Q: What does DFT (PBEsol) give for Ba4 In1 Sb4 Tl3 (Cm)?
A: The aggregate compressional wave velocity V_P is 2.861 km s⁻¹, the shear sound speed (polycrystalline) is 1.608 km s⁻¹ and the θ_D^el is 159.9 K.

Task: estimate the rVV10 result for Ge1 In1 S1 (R-3m).
Answer: E_form -0.40 eV atom⁻¹

Task: estimate the DFT-LDA result for Al1 Sb1 Te1 Zn1 (R3m) (under uniaxial strain of +1% in the [1-100] direction).
Answer: calculated smallest valence-to-conduction band gap at the same k-point 0.903 eV

Task: estimate the r2SCAN meta-GGA result for Fe3N2 (I4/mmm) (+1.5% uniaxial strain along [100], other dimensions held) (remark: not the ground state; doubtful: the cells may be in different spin or electronic states, so their differences needn't come from the stated change).
Answer: average nearest-neighbor distance 1.937 angstrom, distance from iron to the closest atom in its first coordination shell 1.847 angstrom and first-shell Fe bond distance (max.) 2.082 angstrom

Q: What does HSE06+D3(BJ) give for Ag1 Cu1 O10 Te4 (P-1)?
A: The maximum atom-resolved spin moment is 0.755 Bohr magnetons.

Q: What does r2SCAN+D3(BJ)-ATM give for H5 K1 Na2 Zn1 (Immm) (ε_biax = -1.5% in the (001) plane)?
A: The E_strain is 1.396 meV/atom and the average in-plane stress (tensile positive) is -1.219 GPa.

Q: What does HSE06 hybrid DFT give for Ag3 C6 Li1 Na2 (R32) (under uniaxial strain of +2.25% in the [11-20] direction)?
A: The calculated smallest valence-to-conduction band gap at the same k-point is 3.456 eV.

Task: estimate the HSE06 hybrid DFT result for Mg1 N1 Zr3 (Pmmm) (ε_biax = -2.4% in the (100) plane).
Answer: calculated band gap 0.00 eV

Q: What does DFT (PBEsol) give for Al1 Bi3 Ga2 (Pmm2)?
A: The mean atomic volume is 31.9 Å3/atom.

Task: estimate the r2SCAN+rVV10+SOC result for C49 hafnium disilicide (ε_biax = +0.5% in the (010) plane).
Answer: mean atomic volume 16.1 Å3/atom
In the lab, unstrained HfSi2 (Cmcm) shows a volume of 16.23 Å³/atom (diffraction).

Q: What does DFT-LDA give for Al5 Nb3 (Cmmm)?
A: The mean atomic volume is 15.7 Å3/atom.

Task: estimate the r2SCAN meta-GGA result for Ga1 P1 S2 Se2 (P1) (remark: without LO-TO splitting).
Answer: highest-frequency Γ mode without LO–TO splitting 520 cm^-1